Simulation summary

When CoNiAl2 (P4/mmm) (+2.4% biaxial strain in the (100) plane) is calculated with PBEsol, the density of states within about 0.2 eV of the Fermi level is 0.547 states/eV per atom, the mean Fermi velocity is 3.996 10⁵ m/s, the energy relative to the unstrained cell is 9.357 meV/atom and the mean in-plane stress, positive in tension is 5.773 GPa. We ran PBEsol on CdIn2SnO6 (#187) and found that its lattice constant a is 3.567 Å, its lattice constant c is 12.53 Å, its density is 6.700 g/cm³ and its mean distance to the nearest neighbour is 2.078 Å. We ran r²SCAN on a sheet of BiSbSeTe2 and found that its calculated band gap is 0.90 eV. We ran MACE-MPA-0 (machine-learned potential) on ZrTi3O8 (#3) (pressure: 10 GPa) (remark: without LO-TO splitting) and found that its highest zone-center phonon frequency is 812 cm-1. We ran optB88-vdW on Cu2CdSnO4 (#99) (remark: doubtful: it includes the strain energy of another functional's geometry) and found that its formation energy is -0.80 eV/atom. When La2CoCuSb4 (#115) (ε_biax = -1.5% in the (001) plane) is calculated with PBEsol, the lattice constant a is 4.319 Å, the lattice constant c is 10.09 Å, the density is 7.831 g/cm³, the mean distance to the nearest neighbour is 2.856 Å, the shortest distance from La to its first shell of neighbours is 3.241 Å and the longest distance from La to its first shell of neighbours is 3.849 Å. When ZrTiSi4 (#12) is calculated with WC, the density of states within about 0.4 eV of the Fermi level is 0.264 states/eV per atom. We ran PBE on GeV2C2Sn (#156) and found that its volume is 15.8 Å³/atom. When ZnZr2 (#139) is calculated with LDA, the density of states within about 0.2 eV of the Fermi level is 1.140 states/eV per atom and the mean Fermi velocity is 3.018 10⁵ m/s. We ran PBE+D3(BJ) on Zr2S3Se (#164) and found that its volume is 22.4 Å³/atom. We ran BLYP on In3P2Sb (#44) and found that its formation energy is -0.23 eV/atom. When Au2PbCO (#38) is calculated with PBEsol, the calculated band gap is 0.00 eV. When InAl2P3 (#156) is calculated with GW (G₀W₀@LDA), the calculated smallest direct gap is 2.304 eV. When ScPb2NbO6 (#38) is calculated with TPSS, the volume is 14.1 Å³/atom. We ran HSE06 on In2Ga3AlAs6 (Cm) and found that its calculated smallest direct gap is 1.026 eV. When MgZnCl4 (#12) (ε_biax = +0.8% in the (100) plane) is calculated with PBE+D3(BJ), the longest distance from Cl to its first shell of neighbours is 2.511 Å and the strain normal to the (100) plane is -0.519 %. We ran HSE03 on a two-dimensional structure of Ge4S5Te2Se and found that its calculated band gap is 0.00 eV. When a two-dimensional structure of MoS2 (uniaxial Δa/a_0 = +3%, with a the shortest lattice vector) is calculated with PBEsol, the ionization energy is 5.96 eV. We ran PBE on SnZrSi2O8 (#119) and found that its hole mass (harmonic mean over directions) is 2.358 m_e. When Ge3SiO8 (#47) is calculated with MACE-MPA-0 (machine-learned potential), the volume is 9.3 Å³/atom. When Mg3Mn4O7 (#71) (ε_biax = -2.4% in the (100) plane) is calculated with PBEsol, the net magnetic moment is 1.30 μB/atom. We ran PBEsol on HfTiN2 (#123) (pressure: 6 GPa) and found that its lattice constant a is 3.074 Å, its lattice constant c is 4.334 Å, its density is 10.31 g/cm³, its mean distance to the nearest neighbour is 2.167 Å, its shortest distance from Hf to its first shell of neighbours is 2.167 Å and its longest distance from Hf to its first shell of neighbours is 2.174 Å. We ran PBEsol on Y2Sc2GaN5 (#160) and found that its formation energy is -1.55 eV/atom. When BiRuFe2O6 (#146) is calculated with WC (remark: doubtful: it includes the strain energy of another functional's geometry), the formation energy is -1.10 eV/atom. We ran PBE on InGaAlN3 (P3m1) (+1.5% biaxial strain in the (11-20) plane) and found that its lattice constant a is 3.105 Å, its lattice constant c is 7.723 Å, its density is 6.603 g/cm³, its mean distance to the nearest neighbour is 2.148 Å, its shortest distance from In to its first shell of neighbours is 2.308 Å and its longest distance from In to its first shell of neighbours is 2.325 Å. We ran PBEsol on HfNbC2 (#123) and found that its volume is 11.6 Å³/atom. Experimentally, Sr2MgWO6 (I4/m) has a = 5.588, c = 7.945 Å (295 K, powder diffraction). When tetragonal Sr2MgWO6 is calculated with PBE, the lattice constant a is 5.620 Å, the lattice constant c is 8.046 Å, the density is 6.264 g/cm³, the mean distance to the nearest neighbour is 2.087 Å, the shortest distance from W to its first shell of neighbours is 1.934 Å and the longest distance from W to its first shell of neighbours is 1.936 Å. We ran PET-OMat-S+D3(BJ) (machine-learned potential) on KCuH3 (#140) (under uniaxial strain of -1.2% in the [110] direction) and found that its volume is 11.0 Å³/atom. When PbCdSe2 (P3m1) is calculated with GW (G₀W₀@PBE), the calculated smallest direct gap is 2.081 eV. When TaNbTiN3 (#187) is calculated with revTPSS, the volume is 10.4 Å³/atom. When Hf3SnO8 (#65) is calculated with HSE06, the calculated band gap is 3.72 eV. When InGaPAs (#160) (ε_biax = +1% in the (0001) plane) is calculated with PET-OMat-S (machine-learned potential), the volume is 25.6 Å³/atom.